r2SCAN run on Fe2USiC [Cmcm], no spin finished: crystal density = 10.22 g/cc, energy of cohesion = 5.61 eV/atom, D(EF) = 0.968 per eV per atom
HSEsol run on Ag2SrBr4 [C2/m] finished: cell volume per atom = 31.1 Å³/atom
r2SCAN run on rhenium ditelluride [Pa-3] finished: crystal density = 10.40 g/cc, energy of cohesion = 3.85 eV/atom, D(EF) = 0.27 per eV per atom; vs experiment: ReTe2 (orthorhombic, Pbca): density = 9.712 g/cm³ (calculated from lattice constants)
r2SCAN run on BeK2SiO4 [I-4] finished: cell volume per atom = 12.5 Å³/atom
PBE with independent particles and HSE06's gap run on monoclinic promethium(III) oxide, gap: HSE06, wavelength: 589, thickness: 500 finished: ion-clamped dielectric constant within the independent-particle approximation (IPA) = 4.22
PBE run on CaNiGe [Pnma] finished: crystal density = 5.20 g/cc, E_compound − E_competing phases = 16 meV atom⁻¹, energy of cohesion = 4.00 eV/atom, D(EF) = 0.68 per eV per atom
r2SCAN+rVV10 run on W4VS8Cl2 [P3m1] finished: highest magnetic moment on any atom = 2.14 μ_B, energy of the lowest non-ferromagnetic order relative to the ferromagnetic state = -419 meV per magnetic atom
DD-r2SCANH with spin-orbit coupling run on Ag2CsICl2 [P2_1/m] finished: calculated energy gap = 4.45 eV
PBE run on Nb5Sb4 [I4/m] finished: cell volume per atom = 21.5 Å³/atom; vs experiment: volume = 21.02 Å³/atom (diffraction)
r2SCAN run on Al6AuNiY2 [P4mm] finished: incompressibility = 99 GPa
HSE06 run on PbNa2S2 [Pbcn] finished: calculated energy gap = 2.73 eV
r2SCAN+U run on NaMnO2 [Cmcm] finished: ΔEf = -2.03 eV/atom
r2SCAN run on Ti3SnB4 [R-3m] finished: shear modulus μ = 111 GPa, Young's modulus = 277 GPa
r2SCAN+rVV10 run on CoKI4 [P4/nbm] finished: cell volume per atom = 40.1 Å³/atom
r2SCAN run on BiPd6Ce [I4mm] finished: calculated energy gap = 0.00 eV
r2SCAN with independent particles and G0W0's gap, where absorption reaches 1 per μm run on RbBe2PS [I4mm], gap: G0W0, wavelength: 589, thickness: 500 (remark: by direct transitions alone, 0.82 eV above the indirect gap) finished: photon energy at α = 1 × 10⁴ cm⁻¹ = 4.22 eV